SnGeO3 (No. 148); PBEsol0; theoretical band gap: 3.37 eV
Ag4In4Se5S3 (No. 1), (001) plane strained biaxially by -2%; HSE06; theoretical band gap: 1.36 eV
karrooite (magnesium dititanate); HSE06; theoretical band gap: 4.42 eV [expt.: band gap 3.4 eV (pseudobrookite)]
lead hafnate (No. 38), fixed PbTiO3 cell; HSE06; theoretical band gap: 3.60 eV [expt.: unstrained PbHfO3 (perovskite, Pbam): band gap 3.4 eV (optical measurement)]
Al5N3PAs (No. 44); HSE06; theoretical band gap: 0.53 eV
RbLiGeF6 (P312), +3% biaxial strain in the (11-20) plane, other dimensions held; PBEsol+D3; theoretical band gap: 5.78 eV
AsSb (No. 12); LDA; theoretical band gap: 0.00 eV [expt.: AsSb (R3m): band gap 0 eV (metallic, no gap)]
gold monosulfide (No. 14); B3LYP; theoretical band gap: 1.34 eV
ZrTaN2 (No. 51), fixed TaNbN2 cell; HSEsol+SOC; theoretical band gap: 0.00 eV
CsTl2OCl (No. 127); PBEsol; theoretical band gap: 0.00 eV
C2Cl3N (No. 36), at 3 GPa; HSE06+D3; theoretical band gap: 5.74 eV
NaLiZnO2 (No. 156), under uniaxial strain of -3.6% in the [0001] direction; PBEsol; theoretical band gap: 1.68 eV
Ti2NbCu6 (P6/mmm); optB88-vdW; theoretical band gap: 0.00 eV
Cu2InGaS4 (I-42m), at 6 GPa; HSE06; theoretical band gap: 1.74 eV
C51H33Cl3O4S4 (No. 1), at 2 GPa; r2SCAN+D3(BJ) (remark: doubtful: the cell isn't fully relaxed); theoretical band gap: 2.66 eV
Ni2Se (No. 63), under uniaxial strain of -1% in the [001] direction; r2SCAN+rVV10; theoretical band gap: 0.00 eV